First-principles data

| crystal | space group | case | theory | remark | result | experiment |
|---|---|---|---|---|---|---|
| witherite (BaCO₃) | Pnma | - | LAK | - | volume 15.5 Å³ per atom | volume = 15.23 Å³/atom (diffraction) |
| BiTlTe₂ | R-3m | geometry optimized at the r²SCAN+rVV10 level | DD-RSH-CAM | - | calculated least direct gap 0.49 eV | - |
| NdN | Fm-3m | - | optB86b-vdW | - | volume 16.9 Å³ per atom | volume = 16.87 Å³/atom (diffraction) |
| Pb₂VO₈Se₂Cl | P2₁ | - | PBE0 | - | calculated least direct gap 3.61 eV | - |
| CdO | Fm-3m | - | revPBE+D3 | - | volume 13.2 Å³ per atom | volume = 12.94 Å³/atom (diffraction) |
| ErBiW2O9 | Pnma | on the r2SCAN structure | r²SCAN0 | 4f levels left out | calculated band gap 5.18 eV | - |
| RhCeAs | Pnma | - | revTPSS | - | bulk modulus 119 GPa | bulk modulus = 70 GPa (250 K, synchrotron powder XRD in a diamond anvil cell to 2.5 GPa) |
| Na2Ti2As2O | I4/mmm | - | r²SCAN+D4 | - | lattice constant a 4.057 Å; lattice constant c 15.148 Å | a = 4.079, c = 15.316 Å (anti-K2NiF4 type, 280 K, powder neutron diffraction) |
| calcite-type NiCO₃ | - | - | HSE06+D3 | D3 may have made this false | spin moment of Ni 1.74 μB | ordered moment = 1.9 μB (for Ni, at 4.5 K, by neutron diffraction, on a powder) |
| AlSb | - | - | HSEsol | - | lattice constant a 6.131 Å | a = 6.136 Å (sphalerite, 298 K) |
| GdAs | Fm-3m | - | r2SCAN | - | volume 25.5 Å³ per atom | volume = 25.08 Å³/atom (diffraction) |
| cubic perovskite TiBaO₃ | - | - | LDA | - | isotropic shear modulus 125 GPa; isotropic Young's modulus 309 GPa; isotropic Poisson's ratio 0.237; elastic constant C11 349 GPa; elastic constant C12 119 GPa; elastic constant C13 119 GPa | Young's modulus = 120 GPa (cubic, ceramic, above Tc), C11 = 214 GPa (cubic), C12 = 140 GPa (cubic); TiBaO3 (P4mm): shear modulus = 37 GPa (298 K), Poisson's ratio = 0.34 (296 K) |